Computed values

compound & space group & case & method & remark & result & experiment \\
\hline
tetragonal MgZr$_4$N$_5$ & I4/m & point defect H$_\text{N}$ (next to 2 Mg and 4 Zr), on 1 of 15 sublattice sites & DFT-PBEsol & - & density of electronic states g(E) within roughly 0.4 eV on either side of the Fermi level 0.250 states/eV per atom & - \\
WO2Cl2 & Cc & - & HSE12s & - & calculated bandgap 3.2 eV & band gap = 2.8 eV (UV-vis diffuse reflectance) \\
Pd2Al & I4/mmm & (101) surface, 14.1 Å film & HISS & - & calculated bandgap 0.0 eV & - \\
monoclinic scandium orthoniobate & C2/m & point defect Fe$_\text{Sc}$, on 1 of 6 sublattice sites & hybrid DFT (HSE06) & - & calculated width of the largest electronic gap close to E$_F$ 4.090 eV; calculated HOMO-LUMO gap 4.090 eV; total spin magnetic moment of the cell 5 Bohr magnetons; maximum atom-resolved spin moment 4.140 Bohr magnetons & undoped ScNbO4 (monoclinic wolframite-type, P2/c): band gap = 4.8 eV (powder, UV-vis diffuse reflectance) \\
LaTi2Ga4 & I4/mmm & - & DFT-PBEsol & - & bulk elastic modulus 95 GPa & - \\
monoclinic Zn$_2$In$_2$PNO$_2$ & Pm & - & r²SCAN+D3(BJ) & doubtful: it includes the strain energy of another functional's geometry & mixing enthalpy with respect to Pmc21 ZnInNO and Pmc21 ZnInPO 67.71 meV/atom & - \\
triclinic Ge$_2$SbSe$_3$ & P-1 & point defect V$_\text{Se}$[0] (next to 3 Ge), 36-atom simulation cell, with respect to the elemental phases & DFT (LDA) & doubtful: it includes the strain energy of another functional's geometry & formation energy 1.6 eV & - \\
tetragonal CaInAs & P4/nmm & (100)-oriented surface, 12.5 Å thick & DFT (LDA) & doubtful: it includes the strain energy of another functional's geometry & surface energy 0.8 J/m2 & - \\
tetragonal Mo$_2$CoNi & I4/mmm & - & DFT (r2SCAN) & - & unit-cell edge length a 3.744 Å; cell length c 7.399 Å & - \\
rhombohedral TiZn$_6$ & R-3m & - & SevenNet-0 (machine-learned potential) & - & E$_f$ -0.1 eV/atom & - \\
tetragonal TaW$_2$Mo & P4mm & point defect Ta$_\text{W}$[0] (8-fold site), supercell of 32 atoms & DFT (r2SCAN) & - & density of electronic states g(E) within roughly 0.4 eV on either side of the Fermi level 0.426 states/eV per atom & - \\
monoclinic Ge$_2$SiC & Pm & point defect V$_\text{Ge}$[0] (site 2 of 6), supercell of 24 atoms & hybrid DFT (HSE06) & - & density of electronic states g(E) within roughly 0.4 eV on either side of the Fermi level 0.110 states/eV per atom & - \\
orthorhombic calcium metagermanate perovskite & - & (100)-oriented surface, 5.3 Å thick & vdW-DF3-opt2 & - & ionization potential 5.5 eV & - \\
orthorhombic IrCoNiAl$_3$ & Amm2 & point defect V$_\text{Co}$[0], supercell of 24 atoms & BEEF-vdW & - & density of electronic states g(E) within roughly 0.4 eV on either side of the Fermi level 0.400 states/eV per atom; spin polarization P close to the Fermi level 1.39 %; total spin magnetic moment of the cell 0.433 Bohr magnetons; maximum atom-resolved spin moment 0.166 Bohr magnetons & - \\
orthorhombic Cu$_5$In & Cmmm & point defect Ni$_\text{Cu}$ (site 1 of 3), on 1 of 30 sublattice sites & DFT-PBEsol & - & energy of substitution -0.2 eV & - \\
monoclinic Sn$_2$Ge$_6$S$_4$Te$_3$Se & Cm & - & PET-OMat-S (machine-learned potential) & - & E$_f$ -0.2 eV/atom & - \\
Cu3Au-type CrPt$_3$ & - & point defect Zr$_\text{Pt}$, on 1 of 24 sublattice sites & MS1 & doubtful & total spin magnetic moment of the cell 24.08 Bohr magnetons & - \\
monoclinic CdHg$_3$BeSTe$_4$ & Pm & - & DFT-PBEsol & - & E$_f$ -0.2 eV/atom & - \\
In2Al4N5As & P3m1 & Zn substituting for In (site 1 of 2), 1 in 6 & PET-OMAD-S (machine-learned potential) & - & energy of substitution -0.6 eV & - \\
tetragonal Pt$_5$Cu & P4/mmm & (110)-oriented surface, 5.8 Å thick & DFT (LDA) & doubtful: it includes the strain energy of another functional's geometry & surface energy 2.4 J/m2 & - \\
Mg2Cd2STe3 & Cm & (010) surface, 11.1 Å film & r²SCAN+D4 & - & surface energy 0.4 J/m2 & - \\
Al2SSe2 & Cm & - & DFT (r2SCAN) & - & unit-cell edge length a 6.759 Å; lattice parameter b 11.40 Å; cell length c 3.827 Å; volumetric mass density 3.332 g/cc; average nearest-neighbour interatomic distance 2.280 Å; mean interatomic distance between aluminum and its 4 nearest neighbouring atoms 2.367 Å & - \\
triclinic CdZn$_7$S$_6$Se$_2$ & P1 & point defect V$_\text{Zn}$[0] (site 5 of 7), supercell of 32 atoms & hybrid DFT (HSE06) & - & calculated width of the largest electronic gap close to E$_F$ 1.858 eV; calculated HOMO-LUMO gap 0.188 eV; total spin magnetic moment of the cell 2 Bohr magnetons; maximum atom-resolved spin moment 0.367 Bohr magnetons & - \\
Ta3W2Mo2 & P-1 & (100) surface, 8.1 Å film & DFT (r2SCAN) & - & electron work function 4.0 eV & - \\